{"compound": "BeCdSe2 (beryllium cadmium selenide)", "space_group": "I-42d", "method": "SCAN", "CBM effective mass [m_e]": 0.18}
{"compound": "WIrCo2", "space_group": "Ama2", "method": "DFT-r2SCAN", "DOS within ~0.4 eV of E_F [states/eV per atom]": 0.555, "spin polarisation near the Fermi level [%]": 2.07, "maximum atom-resolved spin moment [Bohr magnetons]": 1.137}
{"compound": "NaScBi2O6 (sodium scandium bismuth oxide)", "space_group": "R3", "system": "Te_Bi (site 1 of 2), 1-in-8 replacement", "method": "DFT-HSE06", "calculated maximum gap around the Fermi energy [eV]": 1.433, "calculated HOMO-LUMO gap [eV]": 0.000}
{"compound": "InGa2P2Sb", "space_group": "Imm2", "system": "(100) surface, 8.1 Å film", "method": "HLE16", "CBM depth below vacuum [eV]": 4.65}
{"compound": "Zr3PtNi2Zn3", "space_group": "P-62m", "system": "(10-10) surface, 6.0 Å film", "method": "DFT-PBEsol", "specific surface energy [J/m²]": 2.28}
{"compound": "Zr2TiAl3", "space_group": "P63/mmc", "system": "(10-10) surface, 14.0 Å film", "method": "r²SCAN+SOC", "DOS within ~0.2 eV of E_F [states/eV per atom]": 0.969}
{"compound": "VNbW2O10", "space_group": "P4mm", "system": "neutral W interstitial, 28-atom cell", "method": "optPBE-vdW", "net spin magnetic moment per cell [Bohr magnetons]": 2.001, "maximum atom-resolved spin moment [Bohr magnetons]": 0.832}
{"compound": "Ga4 S1 Se1 Te4", "space_group": "Cm", "method": "DFT-PBEsol", "isotropic aggregate V_P [km/s]": 3.100, "transverse sound velocity v_t of the polycrystalline aggregate [km/s]": 1.835, "Debye temperature from elastic constants [K]": 198.2}
{"compound": "Sr2HfZrO6 (strontium hafnium zirconium oxide)", "space_group": "P4/m", "method": "BLYP", "formation energy per atom [eV/atom]": -3.59}
{"compound": "RbAg3Te2 (rubidium silver telluride)", "space_group": "P-1", "system": "Mn_Ag (next to 7 Ag and 3 Te), 1-in-18 replacement", "method": "DFT-PBEsol", "remark": "doubtful: the moment doesn't fit the electron count, so bands are partly filled on this k-mesh", "net spin magnetic moment per cell [Bohr magnetons]": 4.25, "maximum atom-resolved spin moment [Bohr magnetons]": 3.815}
{"compound": "Ni-Pd-Cu compound Ni2Pd2Cu", "space_group": "Cmcm", "method": "DFT-r2SCAN", "bulk modulus [GPa]": 186}
{"compound": "Rh4ZnGe2 (rhodium zinc germanide)", "space_group": "P4/mmm", "system": "Li_Zn, 1-in-4 replacement", "method": "DFT-PBEsol", "ΔE_sub [eV]": -0.28}
{"compound": "HgBiAs (mercury bismuth arsenide)", "space_group": "R3m", "system": "(11-20) surface plane, thickness t = 10.0 Å", "method": "optB86b-vdW", "remark": "doubtful: it includes the strain energy of another functional's geometry", "specific surface energy [J/m²]": 0.42}
{"compound": "NaCdAs (sodium cadmium arsenide)", "space_group": "Pnma", "method": "DFT (LDA)", "calculated HOMO-LUMO gap [eV]": 0.044}
{"compound": "wurtz-stannite MgCu2SiS4", "system": "Pb_Cu, 1-in-8 replacement", "method": "mBEEF", "calculated maximum gap around the Fermi energy [eV]": 1.540, "calculated HOMO-LUMO gap [eV]": 0.000, "expt.": "undoped MgCu2SiS4 (Pmn21): band gap = 3.2 eV (powder, UV/Vis/NIR diffuse reflectance)"}
{"compound": "Ge1 Hf1 Te1", "space_group": "P4/nmm", "system": "(100) surface plane, thickness t = 3.8 Å", "method": "DFT-PBEsol", "DOS within ~0.2 eV of E_F [states/eV per atom]": 0.751}
{"compound": "VMoN2 (vanadium molybdenum nitride)", "space_group": "P-6m2", "system": "Sb_V, 1-in-9 replacement", "method": "PET-OMat-S (machine-learned potential)", "ΔE_sub [eV]": 6.79}
{"compound": "Mo-Co-Al compound MoCo2Al", "space_group": "Fm-3m", "system": "(110) surface plane, thickness t = 10.3 Å", "method": "DFT-HSE06", "remark": "doubtful: it includes the strain energy of another functional's geometry", "specific surface energy [J/m²]": 2.70}
{"compound": "Al6As5Sb", "space_group": "P-4m2", "system": "Sn substituting for Al (site 3 of 3), 1 in 12", "method": "optB86b-vdW", "remark": "doubtful: it includes the strain energy of another functional's geometry", "ΔE_sub [eV]": 1.47}
{"compound": "MgBeZnTe3 (magnesium beryllium zinc telluride)", "space_group": "P3m1", "system": "(11-20) surface plane, thickness t = 6.4 Å", "method": "MS0", "ionization energy [eV]": 5.66}
{"compound": "pyrite-type PdSe2", "system": "(010) surface plane, thickness t = 12.0 Å", "method": "DFT-HSE06", "calculated band gap [eV]": 0.00, "expt.": "PdSe2 (orthorhombic, Pbca): band gap = 0.4 eV (polycrystal, thermal gap, p-type)"}
{"compound": "Ti3AuC (titanium gold carbide)", "space_group": "Pm-3m", "method": "HISS", "DOS within ~0.4 eV of E_F [states/eV per atom]": 0.271}
{"compound": "Ca-Ni-Ga compound CaNi2Ga", "space_group": "P63/mmc", "system": "Ni_Ga^0, 32-atom supercell, referenced to the pure elements", "method": "DFT-PBEsol", "defect formation energy [eV]": 1.25}
{"compound": "Nb-Ni compound NbNi", "space_group": "P4/mmm", "system": "(101) surface plane, thickness t = 13.2 Å", "method": "PET-OMat-S (machine-learned potential)", "specific surface energy [J/m²]": 2.03}